Nb<sub>2</sub>WMo<sub>4</sub> (space group #42), uniaxial [010] strain of +3.6%, laterally clamped; r2SCAN; mean NN distance: 2.745 Å; minimum first-shell coordination distance d<sub>min</sub> of W: 2.717 Å; maximum first-shell W–neighbour separation r<sub>max</sub>: 3.297 Å
layered lithium niobite, ε_[11-20] = -1.2%, uniaxial; r2SCAN; V/N: 9.4 Å³/atom [measured: unstrained LiNbO2 (P63/mmc): volume = 9.66 Å³/atom (diffraction)]